Simulation summary

intermetallic CaAg$_5$In$_7$ [Imm2] / r2SCAN / energy of formation: -0.17 eV per atom
BaV2O6 [C222] / r2SCAN / energy of formation: -2.84 eV per atom [expt.: formation enthalpy -2.63 eV/atom (298 K, thermochemical tables)]
intermetallic PtPbBi [P2/m] / r2SCAN / energy of formation: -0.25 eV per atom
Ca2Ti3O8 [C2/m] / r2SCAN / energy of formation: -3.42 eV per atom
lanthanum bismuth selenide La$_6$BiSe$_3$ [P2$_1$/m] / r2SCAN / energy of formation: -1.52 eV per atom
tungsten nickel boride W$_2$Ni$_{21}$B$_6$ [Fm-3m] / r2SCAN / energy of formation: -0.22 eV per atom
silver copper aluminum telluride AgCuAl$_2$Te$_4$ [I-4] / r²SCAN+rVV10 / energy of formation: -0.39 eV per atom
Ag$_8$Hg$_3$Sn$_4$NbSe$_{16}$ [P1] / r²SCAN+rVV10 / energy of formation: -0.26 eV per atom
intermetallic PdAuIn$_2$ [Fm-3m] / r²SCAN+rVV10 / energy of formation: -0.33 eV per atom
Nb3Te2 [I4/mmm], no spin / r²SCAN+rVV10 / energy of formation: -0.42 eV per atom
calcium tin fluoride CaSnF$_6$ [R-3] / r2SCAN / energy of formation: -3.32 eV per atom
arsenopyrite-type RuSbTe [P2$_1$/c] / r2SCAN / energy of formation: -0.36 eV per atom